Computed values

| compound | space group | system | theory | result | lab value |
|---|---|---|---|---|---|
| monoclinic GaTaO$_4$ | C2/m, No. 12 | (100) surface plane, 6.0 Å slab | HSE06 | theoretical electronic band gap 3.1 eV | bulk GaTaO4 (P2/c): band gap = 4.61 eV (powder, diffuse reflectance) |
| monoclinic Na$_2$UO$_3$ | C2/m, No. 12 | (010) surface plane, 15.3 Å slab | rVV10+U | total magnetic moment per atom 0.3 μ_B/atom | - |